Relaxed structures from a DFT study of interstitial Cr in WS2 (P63/mmc)

They can include metastable forms and reference structures, such as a clean host or a free molecule. Learned potentials proposed many of the starting structures, and made any amorphous part.

A periodic cell (CrS36W18, charge +4, net moment 4 μB), relaxed in HSE06 with forces of up to 0.12 eV/Å left:
55
Lattice="9.5115 0 0 4.7557 8.2372 0 0 0 12.4942" pbc="T T T"
S 4.752 0.914 1.647
S 3.166 3.66 1.645
S 6.344 3.663 1.634
S 1.607 0.932 1.684
S 7.939 0.921 1.661
S 9.511 3.664 1.658
S 4.764 6.429 1.66
S 7.928 6.407 1.659
S 11.091 6.405 1.657
W 3.185 1.84 3.206
W 6.322 1.835 3.186
W 9.511 1.842 3.223
W 4.749 4.562 3.182
W 7.913 4.57 3.199
W 11.093 4.572 3.201
W 6.349 7.32 3.223
W 9.505 7.323 3.203
W 12.664 7.314 3.213
S 1.599 0.929 4.745
S 4.765 0.928 4.74
S 7.915 0.926 4.731
S 3.181 3.672 4.737
S 6.328 3.66 4.729
S 9.509 3.675 4.744
S 4.754 6.399 4.73
S 7.932 6.406 4.744
S 11.092 6.409 4.743
S 3.174 1.828 7.745
S 6.335 1.831 7.743
S 4.758 4.563 7.743
S 9.502 7.309 7.748
S 12.668 7.308 7.742
S 9.513 1.838 7.758
S 7.939 4.577 7.759
S 11.085 4.565 7.751
S 6.352 7.311 7.757
W 1.603 0.923 9.275
W 4.762 0.914 9.285
W 7.918 0.917 9.265
W 3.174 3.665 9.286
W 6.354 3.667 9.289
W 9.517 3.675 9.306
W 4.756 6.395 9.265
W 7.945 6.402 9.302
W 11.082 6.397 9.282
S 3.176 1.832 10.831
S 6.338 1.83 10.829
S 9.503 1.808 10.828
S 4.755 4.573 10.83
S 11.1 4.577 10.843
S 6.328 7.316 10.827
S 9.515 7.323 10.841
S 12.659 7.305 10.803
S 7.923 4.574 10.853
Cr -0.001 -0.001 12.491

A periodic cell (CrS36W18, charge +2, net moment 4 μB), relaxed in DD-RSH-CAM:
55
Lattice="9.5115 0 0 4.7557 8.2372 0 0 0 12.4942" pbc="T T T"
S 1.616 0.941 1.649
S 4.751 0.918 1.605
S 7.93 0.929 1.628
S 3.166 3.661 1.603
S 6.342 3.664 1.591
S 9.511 3.666 1.61
S 4.763 6.42 1.623
S 7.927 6.41 1.609
S 11.092 6.408 1.61
W 6.323 1.838 3.15
W 4.751 4.561 3.145
W 3.188 1.842 3.169
W 9.512 1.843 3.182
W 7.916 4.572 3.154
W 11.093 4.574 3.158
W 6.351 7.321 3.179
W 9.506 7.322 3.158
W 12.667 7.317 3.172
S 1.598 0.925 4.72
S 4.766 0.92 4.713
S 7.915 0.924 4.709
S 3.179 3.673 4.711
S 6.331 3.661 4.703
S 9.508 3.673 4.714
S 4.755 6.397 4.705
S 7.932 6.402 4.713
S 11.091 6.407 4.712
S 3.175 1.831 7.776
S 6.335 1.835 7.775
S 9.512 1.84 7.782
S 4.759 4.564 7.774
S 7.936 4.577 7.785
S 11.087 4.564 7.777
S 6.352 7.314 7.779
S 9.501 7.317 7.775
S 12.669 7.312 7.768
W 1.6 0.92 9.316
W 4.761 0.915 9.33
W 7.916 0.916 9.308
W 3.174 3.663 9.33
W 6.351 3.665 9.334
W 9.515 3.676 9.343
W 4.755 6.394 9.305
W 7.944 6.399 9.338
W 11.079 6.395 9.319
S 12.651 7.296 10.838
S 3.175 1.829 10.878
S 6.34 1.827 10.878
S 9.504 1.817 10.864
S 4.756 4.572 10.878
S 7.925 4.573 10.897
S 11.101 4.576 10.885
S 6.337 7.309 10.86
S 9.516 7.319 10.883
Cr 14.265 8.236 12.491

A periodic cell (CrS36W18, charge +1, net moment 5 μB), relaxed in DD-RSH-CAM:
55
Lattice="9.5115 0 0 4.7557 8.2372 0 0 0 12.4942" pbc="T T T"
S 1.605 0.932 1.648
S 4.758 0.926 1.629
S 7.907 0.936 1.649
S 3.176 3.665 1.629
S 6.34 3.666 1.628
S 9.513 3.668 1.624
S 4.759 6.384 1.65
S 7.929 6.412 1.624
S 11.098 6.412 1.624
W 3.18 1.839 3.187
W 6.324 1.84 3.189
W 9.508 1.84 3.188
W 4.753 4.56 3.19
W 7.922 4.577 3.174
W 11.095 4.576 3.174
W 6.345 7.318 3.188
W 9.508 7.325 3.173
W 12.672 7.318 3.186
S 1.59 0.922 4.728
S 4.756 0.919 4.734
S 7.924 0.922 4.728
S 3.17 3.666 4.734
S 6.348 3.668 4.737
S 9.514 3.671 4.726
S 4.757 6.407 4.729
S 7.933 6.41 4.726
S 11.095 6.41 4.725
S 3.172 1.827 7.763
S 6.334 1.827 7.762
S 9.51 1.831 7.759
S 4.753 4.566 7.762
S 7.919 4.569 7.751
S 11.097 4.572 7.753
S 6.343 7.315 7.759
S 9.51 7.318 7.754
S 12.676 7.315 7.76
W 1.595 0.919 9.301
W 4.758 0.912 9.314
W 7.922 0.919 9.3
W 3.171 3.661 9.314
W 6.344 3.66 9.313
W 9.514 3.677 9.298
W 4.759 6.397 9.3
W 7.943 6.397 9.299
W 11.087 6.399 9.301
S 9.508 1.853 10.838
S 6.36 7.302 10.839
S 12.662 7.305 10.839
S 3.169 1.825 10.864
S 6.338 1.825 10.864
S 4.754 4.569 10.864
S 7.926 4.571 10.86
S 11.091 4.572 10.859
S 9.509 7.311 10.859
Cr 14.265 8.236 12.491

A periodic cell (CrS36W18, charge -1, net moment 3 μB), relaxed in DD-RSH-CAM with forces of up to 0.19 eV/Å left:
55
Lattice="9.5115 0 0 4.7557 8.2372 0 0 0 12.4942" pbc="T T T"
Cr 3.149 1.815 0.425
S 1.448 0.842 1.634
S 4.868 0.866 1.668
S 7.924 0.918 1.675
S 6.347 3.664 1.671
S 9.508 3.663 1.657
S 3.186 3.778 1.666
S 4.756 6.41 1.671
S 7.924 6.391 1.661
S 11.092 6.405 1.677
W 6.356 1.845 3.238
W 3.183 1.86 3.194
W 9.486 1.852 3.231
W 4.774 4.589 3.235
W 7.929 4.567 3.218
W 11.077 4.572 3.229
W 6.344 7.286 3.232
W 9.493 7.295 3.231
W 12.677 7.318 3.22
S 1.611 0.929 4.747
S 4.745 0.92 4.76
S 7.929 0.909 4.784
S 3.175 3.665 4.767
S 6.355 3.67 4.783
S 9.505 3.666 4.783
S 4.758 6.417 4.781
S 7.923 6.389 4.781
S 11.091 6.404 4.77
S 3.172 1.839 7.714
S 6.357 1.833 7.723
S 9.489 1.828 7.715
S 4.784 4.591 7.725
S 11.069 4.587 7.721
S 6.326 7.302 7.719
S 9.524 7.295 7.72
S 7.931 4.58 7.763
S 12.677 7.319 7.751
W 1.549 0.893 9.241
W 4.794 0.882 9.243
W 3.174 3.723 9.246
W 7.929 0.921 9.297
W 9.528 3.639 9.295
W 6.345 3.652 9.293
W 4.763 6.409 9.294
W 7.931 6.44 9.29
W 11.092 6.399 9.294
S 3.168 1.845 10.677
S 6.321 1.819 10.843
S 4.756 4.574 10.839
S 7.93 4.58 10.835
S 11.101 4.569 10.847
S 6.331 7.339 10.843
S 9.52 7.332 10.846
S 9.529 1.812 10.852
S 12.679 7.319 10.85

A periodic cell (CrS36W18, net moment 4 μB), relaxed in DD-RSH-CAM:
55
Lattice="9.5115 0 0 4.7557 8.2372 0 0 0 12.4942" pbc="T T T"
S 4.759 0.931 1.63
S 3.183 3.66 1.639
S 6.333 3.663 1.637
S 9.512 3.667 1.625
S 7.931 6.409 1.634
S 11.092 6.41 1.633
S 1.6 0.933 1.657
S 7.912 0.933 1.66
S 4.759 6.381 1.655
W 3.184 1.833 3.199
W 6.322 1.838 3.2
W 9.508 1.857 3.2
W 4.753 4.574 3.203
W 7.925 4.566 3.184
W 11.092 4.568 3.181
W 6.34 7.317 3.197
W 9.507 7.342 3.182
W 12.675 7.311 3.198
S 1.585 0.921 4.743
S 7.93 0.919 4.742
S 3.176 3.664 4.746
S 6.341 3.668 4.748
S 9.515 3.675 4.74
S 4.759 6.411 4.748
S 7.938 6.406 4.733
S 11.086 6.407 4.733
S 4.759 0.921 4.751
S 9.508 1.826 7.74
S 4.752 4.562 7.748
S 7.925 4.569 7.739
S 11.091 4.573 7.742
S 6.337 7.318 7.745
S 9.508 7.316 7.737
S 12.682 7.316 7.745
S 3.18 1.831 7.755
S 6.329 1.831 7.755
W 1.591 0.926 9.29
W 4.76 0.895 9.306
W 7.927 0.921 9.291
W 3.175 3.669 9.306
W 6.342 3.67 9.304
W 9.513 3.663 9.285
W 4.758 6.38 9.288
W 7.945 6.399 9.287
W 11.082 6.404 9.288
S 9.508 1.857 10.833
S 11.083 4.577 10.849
S 6.355 7.304 10.828
S 12.666 7.304 10.83
S 3.175 1.827 10.855
S 6.335 1.828 10.854
S 4.754 4.57 10.862
S 7.934 4.574 10.851
S 9.507 7.307 10.858
Cr 9.51 0 12.491

A periodic cell (CrS36W18, charge +4, net moment 2 μB), relaxed in DD-RSH-CAM:
55
Lattice="9.5115 0 0 4.7557 8.2372 0 0 0 12.4942" pbc="T T T"
S 4.754 0.921 1.629
S 3.169 3.661 1.623
S 6.341 3.663 1.616
S 9.511 3.664 1.636
S 4.76 6.42 1.64
S 7.928 6.41 1.634
S 11.092 6.408 1.634
S 1.618 0.945 1.671
S 7.918 0.937 1.656
W 3.187 1.84 3.187
W 6.321 1.838 3.174
W 9.511 1.843 3.202
W 4.751 4.562 3.162
W 7.912 4.569 3.173
W 11.096 4.57 3.174
W 6.353 7.319 3.195
W 9.505 7.323 3.175
W 12.661 7.316 3.19
S 1.601 0.924 4.73
S 4.764 0.918 4.727
S 7.916 0.922 4.722
S 3.183 3.671 4.722
S 6.331 3.663 4.717
S 9.511 3.673 4.725
S 4.756 6.399 4.712
S 7.934 6.402 4.724
S 11.092 6.404 4.722
S 3.174 1.833 7.765
S 6.333 1.835 7.764
S 9.51 1.838 7.776
S 4.755 4.564 7.762
S 7.936 4.574 7.771
S 11.084 4.566 7.765
S 6.351 7.315 7.766
S 9.503 7.319 7.761
S 12.666 7.314 7.757
W 1.605 0.921 9.298
W 4.761 0.914 9.312
W 7.914 0.918 9.293
W 3.171 3.667 9.313
W 6.354 3.668 9.315
W 9.515 3.675 9.326
W 4.756 6.394 9.285
W 7.945 6.399 9.314
W 11.08 6.397 9.3
S 9.507 1.817 10.847
S 6.349 7.3 10.832
S 12.649 7.292 10.816
S 3.174 1.829 10.854
S 6.339 1.827 10.854
S 4.756 4.573 10.852
S 7.926 4.574 10.872
S 11.097 4.576 10.864
S 9.513 7.316 10.859
Cr 9.509 0 12.491

A periodic cell (CrS36W18, net moment 2 μB), relaxed in DD-RSH-CAM with forces of up to 0.16 eV/Å left:
55
Lattice="9.5115 0 0 4.7557 8.2372 0 0 0 12.4942" pbc="T T T"
Cr 3.107 1.857 0.43
S 1.475 0.838 1.645
S 9.509 3.659 1.648
S 3.202 3.783 1.643
S 4.829 0.888 1.672
S 7.92 0.918 1.669
S 6.351 3.669 1.654
S 4.757 6.402 1.663
S 7.93 6.403 1.652
S 11.095 6.405 1.666
W 3.159 1.823 3.204
W 9.485 1.84 3.221
W 6.354 1.857 3.227
W 4.793 4.592 3.232
W 7.93 4.574 3.204
W 11.079 4.564 3.214
W 6.339 7.287 3.221
W 9.498 7.305 3.22
W 12.68 7.312 3.21
S 1.587 0.914 4.756
S 4.756 0.918 4.754
S 7.924 0.912 4.767
S 3.18 3.659 4.754
S 6.365 3.672 4.778
S 9.506 3.666 4.766
S 4.757 6.415 4.777
S 7.936 6.395 4.768
S 11.091 6.398 4.753
S 3.173 1.828 7.727
S 6.363 1.84 7.734
S 9.488 1.834 7.73
S 4.775 4.584 7.73
S 11.081 4.59 7.735
S 6.332 7.295 7.726
S 9.517 7.3 7.736
S 7.933 4.577 7.765
S 12.68 7.319 7.761
W 1.549 0.891 9.246
W 4.799 0.899 9.259
W 7.929 0.924 9.303
W 3.179 3.705 9.256
W 6.343 3.662 9.302
W 9.526 3.653 9.3
W 4.765 6.401 9.301
W 7.926 6.424 9.3
W 11.095 6.406 9.302
S 3.172 1.824 10.692
S 6.332 1.827 10.85
S 9.522 1.816 10.849
S 4.747 4.567 10.849
S 7.93 4.578 10.849
S 11.107 4.574 10.847
S 6.337 7.336 10.849
S 9.513 7.328 10.848
S 12.68 7.318 10.854

A periodic cell (CrS36W18, charge -2), relaxed in DD-RSH-CAM with forces of up to 0.22 eV/Å left:
55
Lattice="9.5115 0 0 4.7557 8.2372 0 0 0 12.4942" pbc="T T T"
Cr 3.147 1.838 0.5
S 1.573 0.904 1.57
S 4.748 0.946 1.595
S 7.936 0.933 1.631
S 3.198 3.656 1.579
S 6.332 3.659 1.606
S 9.53 3.663 1.614
S 4.77 6.405 1.62
S 7.938 6.419 1.618
S 11.096 6.402 1.621
W 6.332 1.839 3.166
W 9.507 1.843 3.19
W 4.751 4.571 3.166
W 7.92 4.568 3.153
W 11.089 4.573 3.194
W 6.339 7.31 3.178
W 9.508 7.317 3.189
W 12.677 7.311 3.161
W 3.171 1.819 3.265
S 1.559 0.901 4.742
S 4.781 0.902 4.742
S 7.919 0.907 4.718
S 3.17 3.679 4.744
S 6.346 3.667 4.716
S 9.497 3.671 4.725
S 4.746 6.407 4.719
S 7.928 6.394 4.716
S 11.104 6.413 4.723
S 3.171 1.831 7.766
S 6.359 1.843 7.76
S 9.497 1.837 7.763
S 4.778 4.578 7.766
S 7.932 4.578 7.796
S 11.077 4.583 7.765
S 6.336 7.304 7.763
S 9.515 7.299 7.762
S 12.682 7.322 7.786
W 1.566 0.905 9.296
W 4.784 0.898 9.289
W 7.927 0.93 9.331
W 9.528 3.649 9.334
W 3.171 3.692 9.294
W 6.341 3.655 9.333
W 4.767 6.402 9.329
W 7.927 6.432 9.334
W 11.091 6.403 9.324
S 3.176 1.827 10.858
S 6.318 1.82 10.883
S 9.526 1.813 10.889
S 4.741 4.562 10.881
S 7.927 4.58 10.881
S 11.112 4.569 10.881
S 6.331 7.342 10.884
S 9.515 7.338 10.88
S 12.679 7.32 10.879

A periodic cell (CrS36W18, charge -2, net moment 2 μB), relaxed in DD-RSH-CAM with forces of up to 0.13 eV/Å left:
55
Lattice="9.5115 0 0 4.7557 8.2372 0 0 0 12.4942" pbc="T T T"
Cr 3.152 1.828 0.418
S 1.46 0.838 1.644
S 4.86 0.862 1.66
S 7.922 0.927 1.681
S 6.351 3.665 1.655
S 9.508 3.662 1.654
S 3.186 3.787 1.654
S 4.758 6.401 1.679
S 7.928 6.396 1.658
S 11.094 6.403 1.675
W 3.167 1.855 3.192
W 6.354 1.867 3.237
W 9.491 1.852 3.234
W 4.793 4.575 3.239
W 7.924 4.571 3.218
W 11.073 4.579 3.228
W 6.349 7.278 3.234
W 9.499 7.282 3.233
W 12.668 7.317 3.222
S 1.605 0.922 4.752
S 4.738 0.921 4.754
S 7.925 0.919 4.783
S 3.172 3.662 4.764
S 6.362 3.671 4.8
S 9.504 3.667 4.785
S 4.755 6.411 4.781
S 7.927 6.391 4.788
S 11.091 6.403 4.774
S 3.193 1.84 7.727
S 6.36 1.842 7.721
S 9.493 1.825 7.714
S 4.783 4.587 7.72
S 11.059 4.598 7.707
S 6.328 7.306 7.714
S 9.517 7.275 7.703
S 7.93 4.576 7.76
S 12.681 7.321 7.752
W 4.821 0.84 9.247
W 1.552 0.894 9.242
W 3.152 3.755 9.244
W 7.927 0.932 9.294
W 9.533 3.643 9.291
W 6.335 3.659 9.293
W 4.771 6.401 9.293
W 7.924 6.436 9.291
W 11.076 6.397 9.293
S 3.191 1.843 10.674
S 6.327 1.828 10.845
S 9.527 1.811 10.848
S 4.749 4.571 10.844
S 7.929 4.577 10.837
S 6.332 7.346 10.847
S 12.681 7.322 10.849
S 11.09 4.58 10.857
S 9.51 7.31 10.864

A periodic cell (CrS36W18, charge -4), relaxed in DD-RSH-CAM:
55
Lattice="9.5115 0 0 4.7557 8.2372 0 0 0 12.4942" pbc="T T T"
Cr 3.157 1.83 0.517
S 1.527 0.884 1.506
S 4.796 0.909 1.522
S 3.185 3.695 1.53
S 7.922 0.944 1.647
S 6.346 3.664 1.6
S 9.52 3.658 1.603
S 4.774 6.395 1.642
S 7.929 6.416 1.607
S 11.09 6.4 1.643
W 3.169 1.835 3.179
W 6.321 1.87 3.189
W 9.516 1.857 3.196
W 4.778 4.545 3.188
W 7.927 4.578 3.167
W 11.079 4.551 3.191
W 6.365 7.308 3.198
W 9.482 7.31 3.195
W 12.676 7.314 3.163
S 1.601 0.923 4.73
S 4.74 0.918 4.729
S 7.918 0.909 4.723
S 3.169 3.651 4.733
S 6.361 3.673 4.745
S 9.495 3.665 4.738
S 4.75 6.406 4.724
S 7.923 6.394 4.738
S 11.101 6.409 4.719
S 3.173 1.83 7.771
S 6.357 1.845 7.758
S 9.495 1.831 7.756
S 4.777 4.577 7.766
S 7.937 4.581 7.803
S 11.081 4.582 7.765
S 6.328 7.306 7.75
S 9.519 7.301 7.757
S 12.678 7.32 7.788
W 1.562 0.895 9.294
W 4.782 0.892 9.292
W 7.925 0.929 9.332
W 9.54 3.637 9.336
W 3.167 3.691 9.299
W 6.342 3.655 9.332
W 4.77 6.403 9.331
W 11.084 6.4 9.325
W 7.921 6.452 9.33
S 3.164 1.827 10.91
S 6.314 1.824 10.888
S 9.535 1.807 10.897
S 4.744 4.562 10.885
S 7.936 4.587 10.874
S 11.114 4.567 10.893
S 9.511 7.343 10.892
S 12.677 7.319 10.883
S 6.334 7.351 10.898

A periodic cell (CrS36W18, charge -4), relaxed in DD-RSH-CAM:
55
Lattice="9.5115 0 0 4.7557 8.2372 0 0 0 12.4942" pbc="T T T"
Cr 3.135 1.793 0.395
S 6.356 3.686 1.625
S 9.505 3.689 1.628
S 7.945 6.39 1.605
S 1.46 0.845 1.701
S 4.856 0.859 1.669
S 7.91 0.928 1.673
S 3.173 3.755 1.66
S 4.761 6.401 1.672
S 11.107 6.4 1.662
W 3.185 1.827 3.187
W 6.362 1.905 3.23
W 9.434 1.922 3.23
W 4.799 4.576 3.226
W 7.94 4.606 3.207
W 11.051 4.587 3.22
W 6.406 7.207 3.231
W 9.492 7.243 3.221
W 12.664 7.317 3.212
S 1.574 0.908 4.716
S 4.761 0.904 4.737
S 3.165 3.65 4.742
S 7.906 0.913 4.771
S 6.367 3.696 4.805
S 9.494 3.699 4.798
S 4.746 6.406 4.768
S 7.948 6.378 4.82
S 11.108 6.402 4.766
S 6.376 1.861 7.716
S 9.459 1.856 7.695
S 4.776 4.587 7.743
S 11.051 4.583 7.707
S 6.351 7.316 7.745
S 9.528 7.251 7.714
S 3.204 1.813 7.772
S 7.919 4.577 7.758
S 12.682 7.327 7.762
W 4.906 0.817 9.254
W 1.473 0.95 9.251
W 7.923 0.952 9.3
W 6.356 3.66 9.303
W 9.5 3.656 9.302
W 3.122 3.752 9.255
W 4.766 6.417 9.299
W 7.956 6.402 9.301
W 11.085 6.377 9.298
S 3.205 1.81 10.649
S 4.744 4.577 10.839
S 12.682 7.326 10.847
S 6.348 7.351 10.834
S 6.344 1.843 10.867
S 9.495 1.84 10.882
S 7.919 4.58 10.858
S 11.079 4.567 10.872
S 9.528 7.286 10.867

A periodic cell (CrS36W18, charge -3, net moment 1 μB), relaxed in DD-RSH-CAM with forces of up to 0.12 eV/Å left:
55
Lattice="9.5115 0 0 4.7557 8.2372 0 0 0 12.4942" pbc="T T T"
Cr 3.176 1.824 0.404
S 6.352 3.696 1.621
S 1.486 0.857 1.663
S 4.869 0.853 1.683
S 7.905 0.922 1.698
S 9.499 3.65 1.659
S 3.183 3.783 1.662
S 4.762 6.405 1.671
S 7.916 6.395 1.656
S 11.095 6.394 1.668
W 9.487 1.846 3.237
W 3.189 1.861 3.193
W 6.345 1.942 3.239
W 4.816 4.587 3.236
W 7.909 4.571 3.217
W 11.052 4.582 3.228
W 9.498 7.23 3.234
W 6.345 7.279 3.235
W 12.668 7.281 3.221
S 1.615 0.927 4.747
S 4.758 0.9 4.737
S 7.906 0.908 4.768
S 3.173 3.67 4.754
S 6.364 3.704 4.831
S 9.492 3.655 4.783
S 4.757 6.41 4.786
S 7.913 6.385 4.79
S 11.098 6.392 4.779
S 6.364 1.838 7.731
S 9.488 1.829 7.714
S 3.199 1.851 7.738
S 4.78 4.579 7.736
S 11.041 4.608 7.689
S 6.327 7.304 7.718
S 9.514 7.263 7.695
S 7.937 4.579 7.763
S 12.678 7.317 7.755
W 4.833 0.816 9.244
W 1.543 0.898 9.24
W 3.109 3.783 9.245
W 7.931 0.926 9.295
W 9.54 3.65 9.292
W 6.362 3.664 9.295
W 4.766 6.402 9.293
W 7.934 6.437 9.29
W 11.068 6.389 9.292
S 3.207 1.856 10.663
S 6.332 1.821 10.837
S 9.526 1.81 10.848
S 4.748 4.563 10.83
S 7.937 4.581 10.834
S 6.331 7.345 10.842
S 12.677 7.316 10.844
S 11.071 4.591 10.874
S 9.512 7.301 10.868

A periodic cell (CrS36W18, charge +4, net moment 4 μB), relaxed in DD-RSH-CAM with forces of up to 0.13 eV/Å left:
55
Lattice="9.5115 0 0 4.7557 8.2372 0 0 0 12.4942" pbc="T T T"
S 4.753 0.915 1.646
S 3.168 3.66 1.644
S 6.344 3.664 1.634
S 1.611 0.934 1.689
S 7.935 0.924 1.666
S 9.512 3.665 1.657
S 4.764 6.422 1.665
S 7.929 6.408 1.658
S 11.092 6.406 1.656
W 3.186 1.841 3.208
W 6.321 1.836 3.189
W 9.511 1.843 3.226
W 4.749 4.56 3.186
W 7.913 4.57 3.2
W 11.093 4.572 3.203
W 6.349 7.32 3.226
W 9.505 7.324 3.204
W 12.664 7.314 3.215
S 1.6 0.93 4.749
S 4.765 0.928 4.744
S 7.915 0.927 4.735
S 3.181 3.673 4.741
S 6.329 3.661 4.733
S 9.51 3.676 4.747
S 4.754 6.4 4.734
S 7.933 6.406 4.747
S 11.093 6.41 4.746
S 3.174 1.827 7.742
S 6.334 1.831 7.74
S 4.757 4.561 7.74
S 11.086 4.564 7.746
S 9.502 7.309 7.744
S 12.667 7.307 7.738
S 9.512 1.837 7.753
S 7.938 4.576 7.755
S 6.352 7.31 7.753
W 1.602 0.923 9.273
W 4.762 0.913 9.284
W 7.918 0.917 9.262
W 3.173 3.665 9.285
W 6.354 3.667 9.287
W 9.517 3.677 9.302
W 4.756 6.395 9.262
W 7.946 6.401 9.298
W 11.08 6.396 9.279
S 3.175 1.832 10.831
S 6.338 1.829 10.829
S 9.502 1.815 10.823
S 4.755 4.572 10.831
S 11.099 4.577 10.843
S 6.332 7.314 10.822
S 9.514 7.322 10.842
S 12.655 7.303 10.798
S 7.923 4.574 10.854
Cr -0.001 -0.001 12.491

A periodic cell (CrS36W18, charge -1, atomic moments summing to 2.5 μB), relaxed in r2SCAN+rVV10:
55
Lattice="9.5115 0 0 4.7557 8.2372 0 0 0 12.4942" pbc="T T T"
Cr 3.16 1.783 0.468
S 1.466 0.857 1.583
S 4.857 0.874 1.601
S 7.925 0.926 1.645
S 3.184 3.743 1.61
S 6.348 3.661 1.644
S 9.511 3.665 1.633
S 4.755 6.409 1.646
S 7.926 6.4 1.633
S 11.1 6.406 1.642
W 6.354 1.832 3.217
W 9.492 1.841 3.214
W 3.179 1.864 3.203
W 4.761 4.577 3.21
W 7.926 4.573 3.199
W 11.088 4.57 3.211
W 6.343 7.3 3.212
W 9.498 7.304 3.211
W 12.676 7.328 3.199
S 1.605 0.927 4.743
S 4.742 0.921 4.755
S 7.929 0.914 4.779
S 3.172 3.67 4.765
S 6.353 3.667 4.77
S 9.505 3.667 4.771
S 4.755 6.415 4.765
S 7.924 6.397 4.768
S 11.094 6.408 4.763
S 3.172 1.834 7.73
S 6.357 1.836 7.727
S 9.493 1.832 7.73
S 4.781 4.586 7.732
S 11.073 4.585 7.729
S 6.334 7.308 7.733
S 9.517 7.3 7.732
S 7.93 4.576 7.763
S 12.678 7.32 7.756
W 1.559 0.907 9.269
W 4.79 0.897 9.265
W 7.925 0.924 9.31
W 9.525 3.648 9.312
W 3.171 3.707 9.267
W 6.343 3.651 9.307
W 4.765 6.408 9.309
W 7.929 6.426 9.309
W 11.092 6.4 9.308
S 3.17 1.85 10.769
S 6.323 1.82 10.87
S 9.522 1.814 10.875
S 4.749 4.569 10.863
S 7.927 4.575 10.868
S 11.105 4.568 10.871
S 6.335 7.337 10.866
S 9.514 7.331 10.867
S 12.679 7.319 10.873
